{"compound": "monoclinic TiSrP₂O₈", "space_group": "C2/c", "system": "Ge substitutional on P (GeP), 1 in 8", "experimental value": "undoped TiSrP2O8 (phase not stated): optical gap 3.6 eV (UV absorption edge, UV-Vis absorption)", "method": "revPBE0", "remark": "doubtful", "computed largest gap near EF [eV]": 3.048}
{"compound": "Mg2Sn2GeO8", "space_group": "C2/m", "system": "neutral O vacancy (next to 1 Ge), 26-atom cell", "method": "HSE06", "computed largest gap near EF [eV]": 2.415, "computed energy of the lowest unoccupied state relative to the highest occupied state [eV]": 2.415}
{"compound": "NaCl-type GaN", "system": "Na substitutional on Ga (NaGa), 1 in 27", "experimental value": "undoped GaN (P63mc): band gap 3.39 eV (bulk)", "method": "HLE16", "computed largest gap near EF [eV]": 1.614, "computed energy of the lowest unoccupied state relative to the highest occupied state [eV]": 0.000}
{"compound": "M-TaYO₄", "system": "Ge substitutional on Ta (GeTa), 1 in 4", "experimental value": "undoped TaYO4 (C2/c): band gap 5.0 eV (transmittance)", "method": "r2SCAN", "computed largest gap near EF [eV]": 4.662, "computed energy of the lowest unoccupied state relative to the highest occupied state [eV]": 0.000}
{"compound": "tetragonal PbSr₄S₅", "space_group": "I4/mmm", "system": "Sb substitutional on S (SbS) (next to 6 Sr), 1 in 25", "method": "AM05", "computed largest gap near EF [eV]": 1.070, "computed energy of the lowest unoccupied state relative to the highest occupied state [eV]": 0.000}
{"compound": "CsFeMo2O8", "space_group": "P-3", "method": "GW (G0W0 from r2SCAN)", "remark": "not the ground state", "computed largest gap near EF [eV]": 4.184, "computed energy of the lowest unoccupied state relative to the highest occupied state [eV]": 4.184}
{"compound": "tetragonal ordered Mg₀.₅Hg₀.₂₅Zn₀.₂₅Se", "space_group": "I-42m", "method": "PBEsol", "computed largest gap near EF [eV]": 1.090, "computed energy of the lowest unoccupied state relative to the highest occupied state [eV]": 1.090}
{"compound": "rhombohedral Sn₂HfS₃Se₃", "space_group": "R3", "method": "r2SCAN0", "computed largest gap near EF [eV]": 2.060, "computed energy of the lowest unoccupied state relative to the highest occupied state [eV]": 2.060}
{"compound": "InGa2AlP4", "space_group": "P-42m", "method": "r2SCAN+rVV10", "computed largest gap near EF [eV]": 1.756, "computed energy of the lowest unoccupied state relative to the highest occupied state [eV]": 1.756}
{"compound": "orthorhombic ordered Mg₀.₅Cd₀.₅Se₀.₂₅Te₀.₇₅", "space_group": "Pmm2", "system": "I substitutional on Te (ITe) (site 1 of 2), 1 in 12", "method": "PBEsol", "computed largest gap near EF [eV]": 1.166, "computed energy of the lowest unoccupied state relative to the highest occupied state [eV]": 0.000}
{"compound": "monoclinic ordered PbHf₀.₅Ti₀.₅O₃", "space_group": "Cm", "system": "neutral O vacancy (VO) (site 1 of 4), 30-atom cell", "method": "HISS", "computed largest gap near EF [eV]": 2.238, "computed energy of the lowest unoccupied state relative to the highest occupied state [eV]": 1.621}
{"compound": "monoclinic ordered PbS₀.₅Se₀.₂₅Te₀.₂₅", "space_group": "Pm", "system": "neutral S vacancy (VS) (site 1 of 2), 32-atom cell", "method": "r2SCAN+rVV10", "computed largest gap near EF [eV]": 0.332, "computed energy of the lowest unoccupied state relative to the highest occupied state [eV]": 0.332}
{"compound": "rhombohedral LaF₂I", "space_group": "R-3m", "system": "neutral I vacancy (VI), 32-atom cell", "method": "r2SCAN+D3(BJ)", "computed largest gap near EF [eV]": 2.580, "computed energy of the lowest unoccupied state relative to the highest occupied state [eV]": 0.756}
{"compound": "hexagonal GaMnLa₃Se₇", "space_group": "P6₃", "system": "neutral He interstitial defect (Heᵢ), 24-atom cell", "method": "HSE03", "remark": "not the ground state", "computed largest gap near EF [eV]": 2.104, "computed energy of the lowest unoccupied state relative to the highest occupied state [eV]": 2.104, "net spin magnetic moment per cell [μB]": 10, "largest local spin magnetic moment μ_spin [μB]": 4.516}
{"compound": "HgTe", "space_group": "P3221", "system": "Ge substituting for Te, 8.33% Ge", "experimental value": "undoped HgTe (phase not stated): band gap 0.0 eV (zero-gap material)", "method": "HSE06", "remark": "doubtful", "computed largest gap near EF [eV]": 0.884}
{"compound": "Rb2LiAlH6", "space_group": "Fm-3m", "system": "Cs substituting for Rb, 1 in 8", "method": "r2SCAN", "computed largest gap near EF [eV]": 2.848, "computed energy of the lowest unoccupied state relative to the highest occupied state [eV]": 2.848}